Simulation summary

* B1 HfC: DFT (r2SCAN) density of states within about 0.2 eV of the Fermi level 0.119 states/eV per atom
* NiBi2Te4, sheet: DFT (PBE) density of states within about 0.2 eV of the Fermi level 0.702 states/eV per atom
* rhombohedral TaCo3 (space group R-3m, No. 166): EAM (force field) volume 12 Å³/atom; vs observed: volume 12.21 Å³/atom (diffraction)
* hexagonal HgBiO2 (space group P63/mmc, No. 194), at 6 GPa: DFT (PBE) change in volume -7.685 %
* cubic CsRbTeI6 (space group F-43m, No. 216): DFT (PBEsol) volume 43 Å³/atom
* tetragonal Bi2ScAlO6 (space group P4/mmm, No. 123): DFT (PBEsol) energy of formation -2.1 eV/atom
* PtH4 (space group I41md), -1% biaxial strain in the (001) plane: DFT (PBEsol) energy relative to the unstrained cell 0.459 meV/atom, mean in-plane stress, positive in tension -0.879 GPa
* RhNiAl2 (space group P4/mmm): DFT (r2SCAN) density of states within about 0.2 eV of the Fermi level 0.422 states/eV per atom, mean Fermi velocity 4.627 10⁵ m/s
* NaN3 (space group C2/m), at 3 GPa: GW (G0W0@PBE) calculated smallest direct gap 8.221 eV
* SnP (space group I4mm): PET-OMAD-S (machine-learned potential) energy of formation -0.1 eV/atom
* tetragonal BaNi2Bi2O (space group P4/mmm, No. 123): DFT (PBEsol) (remark: doubtful) volume 20 Å³/atom
* cubic SrCaFeNbO6 (space group F-43m, No. 216): hybrid DFT (HSE06) (remark: not the ground state) largest spin moment on one atom 4.060 μB
* rhombohedral SbScAl2O6 (space group R3, No. 146): DFT (r2SCAN) (remark: doubtful: it includes the strain energy of another functional's geometry) energy of formation -2.9 eV/atom
* tetragonal Zn2CdHgSe4 (space group P-42m, No. 111): PET-OMat-S (machine-learned potential) energy of formation -0.5 eV/atom
* orthorhombic Ga4PAs2Sb (space group Pmm2, No. 25): PET-OMat-S (machine-learned potential) shear modulus (Hill average) 36.88 GPa, Young's modulus (Hill average) 91.12 GPa, Poisson's ratio (Hill average) 0.235, Vickers hardness (empirical estimate) 5.570 GPa, longitudinal speed of sound in a polycrystal 4.646 km/s, transverse speed of sound in a polycrystal 2.734 km/s
* tetragonal Ga2Al (space group I4/mmm, No. 139): DFT (PBE) density of states within about 0.2 eV of the Fermi level 0.377 states/eV per atom